Simulation summary

Calculations on half-Heusler SnPdTi (F4̄3m) (start: HSE06) with GW (G0W0 from HSE06) yield a calculated band gap of 0.73 eV.
Calculations on Sr₂BN₅ (P6̄m2) with r2SCAN meta-GGA yield a calculated band gap of 2.47 eV.
Calculations on Na₇O₂I₃ (I4/mmm) with HSE06 hybrid DFT yield a calculated band gap of 3.56 eV.
With r2SCAN+rVV10, we obtain for Sr(OH)F (P4/nmm) a calculated band gap of 6.33 eV.
Calculations on Hg2RhTaO6 (C2/m) with r2SCAN meta-GGA yield a calculated band gap of 0.33 eV.
Calculations on MnSbO₄ (P1̄) with GGA-PBE yield a calculated band gap of 0.44 eV.
Calculations on TbTl₄Te₅ (R3̄m) with r2SCAN meta-GGA (remark: 4f levels left out) yield a calculated band gap of 0.00 eV.
Calculations on Zn₃PtNiGd (R3m) with r2SCAN+rVV10 yield a calculated band gap of 0.00 eV.
Calculations on MoTaBa₂O₆ (P6₃/mmc) with r2SCAN meta-GGA yield a calculated band gap of 0.73 eV.
Calculations on HgBr₂ (mercury dibromide) (Cmc2₁) with r2SCAN+rVV10 yield a calculated band gap of 2.58 eV. Experiment gives it a band gap of 3.3 eV.
With HSE06 hybrid DFT, we obtain for Li3Ni2RuO6 (C2/m) a calculated band gap of 2.04 eV.
Calculations on Al₂RaPo₂Te₂ (Cccm) with r2SCAN+rVV10 yield a calculated band gap of 1.73 eV.
With HSE06 hybrid DFT, we obtain for GaO(OH) (Pca21) a calculated band gap of 5.11 eV. When GaO(OH) (α, orthorhombic, Pnma) is measured, the optical gap is 5.27 eV (direct allowed, sol-gel film on quartz annealed at 300 C, UV-VIS absorption).
Calculations on BaAu2Te2 (Pnma) with HSE06 hybrid DFT yield a calculated band gap of 0.88 eV.
With HSE06 hybrid DFT, we obtain for CuAcCl₄ (P4/nbm) a calculated band gap of 4.37 eV.
Calculations on rock-salt thallium monoiodide with HSEsol yield a calculated band gap of 2.44 eV. Experimentally, TlI (Cmcm) has a band gap of 2.79 eV.
Calculations on HgO (mercury monoxide) (R3̄) with HSE06 hybrid DFT yield a calculated band gap of 2.24 eV. Experimentally, HgO (Pnma) has a band gap of 1.9 eV (powder).
With GGA-PBE, we obtain for Ni₂TiZr₃ (Fmm2) a calculated band gap of 0.00 eV.
Calculations on KAcTe2 (R-3m) with HSE06 hybrid DFT yield a calculated band gap of 2.51 eV.
Calculations on Y₂Lu₃Tl₅O₁₀ (C2/m) with HSE06+D3 yield a calculated band gap of 2.42 eV.
Calculations on LiBiTe2 (R-3m) with HSE06 hybrid DFT yield a calculated band gap of 1.51 eV.
With r2SCANh, we obtain for K2PdH4 (P4/mmm) a calculated band gap of 2.66 eV.
Calculations on BaInS2Cl (C2221) with r2SCAN+rVV10 yield a calculated band gap of 2.46 eV.
Calculations on KSbO (P21/m) with HSE06 hybrid DFT yield a calculated band gap of 0.00 eV.
With GW (G0W0 from r2SCAN), we obtain for ZnScPO (R3̄m) (start: r²SCAN) a calculated band gap of 1.71 eV.
With HSE06 hybrid DFT, we obtain for ZnPb₂F₆ (Fm3̄m) a calculated band gap of 4.96 eV.
With an optimally tuned hybrid with spin-orbit coupling, we obtain for hexagonal Y2O2S (P-3m1) a calculated band gap of 4.92 eV. In the lab, it shows a band gap of 4.7 eV.
Calculations on TiRb₂I₆ (P3̄m1) with r2SCAN+rVV10 yield a calculated band gap of 0.97 eV.
Calculations on GaPbRbO₄ (I4̄) with HSE06 hybrid DFT yield a calculated band gap of 2.98 eV.
Calculations on AuLu₂KO₄ (P3̄m1) with HSE06 hybrid DFT yield a calculated band gap of 3.66 eV.
With r2SCAN+rVV10, we obtain for CuAgBaTe₂ (Pnma) a calculated band gap of 0.95 eV.
Calculations on SnCu₂Br₆ (P1̄) with HSE06 hybrid DFT yield a calculated band gap of 1.17 eV.